First-principles data

Compound & Space group & System & Functional & Result & lab value \\
\hline
CoSi3BP4 & P1, #1 & - & PBE & net magnetic moment 0.00 μB/atom & - \\
FeAs2O6 & P-31m, #162 & - & r2SCAN+U & net magnetic moment 0.00 μB/atom & - \\
CsAg3Se2 & P-3m1 & - & HSE06 & calculated least direct gap 3.18 eV; density 4.71 g/cm³ & - \\
Mg2Ba3Sb2Te2 & R-3m, #166 & - & HSE06 & volume 37.3 Å³/atom & - \\
FeMnSiO5 & C2/c, #15 & - & the learned potential PET-OMATPES, at its own relaxed structure and not DFT's & volume in a learned potential, at its own relaxed structure 11.15 Å³ per atom; formation energy in a learned potential, at its own relaxed structures -2.218 eV per atom; energy above rivals in a learned potential, at its own relaxed structures 40 meV per atom & - \\
Sr2SiS4 & Ama2, #40 & - & r2SCAN, of the electrons alone & refractive index 2.081; birefringence 0.054 & - \\
Cs2CaBr4 & I4/mmm & - & a fit to the RPA's screening (on r2SCAN's bands) & inverse range of the screening 1.17 Å⁻¹ & - \\
LiMgAlH6 & P-31c & - & r2SCAN & volume 8.7 Å³/atom & - \\
CrCs2O4 & C2/m, #12 & compare: structure & PBE & volume in PBE 22.87 Å³ per atom; formation energy in PBE -2.033 eV per atom & CrCs2O4 (Pnma): volume 20.71 Å³/atom (diffraction); CrCs2O4 (orthorhombic, Pnma): formation enthalpy -1429 kJ/mol \\
In3Yb2Li & P3m1, #156 & - & r2SCAN & bulk modulus 41 GPa & - \\
PaOCl3 & C2/m, #12 & - & an optimally tuned hybrid with spin-orbit coupling & calculated band gap 5.62 eV & - \\
ScBO3 & R32, #155 & - & r2SCAN & shear modulus 55 GPa; Young's modulus 149 GPa & - \\
As2Se2S & Cc, #9 & - & HSE06+D3 & formation energy -0.08 eV/atom & - \\
YFe4Co & P-6m2 & - & r2SCAN & formation energy -0.06 eV/atom & - \\
beta-BaZrP2O8 & - & - & r2SCAN & density 3.82 g/cm³; energy above competing phases 7 meV/atom; cohesive energy 6.17 eV/atom & - \\
Fe2CaO4 & Cmmm, #65 & - & r2SCAN+U & density 4.32 g/cm³; energy above competing phases 117 meV/atom & Fe2CaO4 (Pnma): density 4.68 g/cm³ \\
FeAgCs2Cl6 double perovskite & - & - & r2SCAN+rVV10 & density 4.03 g/cm³; cohesive energy 3.39 eV/atom & - \\
YPt2Al & P63/mmc & - & r2SCAN & density 11.27 g/cm³; energy above competing phases 18 meV/atom; cohesive energy 6.03 eV/atom; states at Fermi level 0.49 per eV per atom & - \\
CoTeI & P3m1 & - & r2SCAN+rVV10 & volume 26.0 Å³/atom & - \\
Zn2Li3SbO6 & C2/m, #12 & - & r2SCAN & density 5.32 g/cm³; energy above competing phases 13 meV/atom; cohesive energy 4.15 eV/atom & - \\
GaBiO3 & Pcca, #54 & - & r2SCAN & net magnetic moment 0.00 μB/atom & - \\
Pd4La3Si4 & Immm, #71 & - & r2SCAN & net magnetic moment 0.00 μB/atom & - \\
GdBrCl & P-3m1 & - & r2SCAN+rVV10 & formation energy -2.19 eV/atom & - \\
Sn4Pd3Zr4 & P-43m, #215 & - & r2SCAN & volume 22.3 Å³/atom & - \\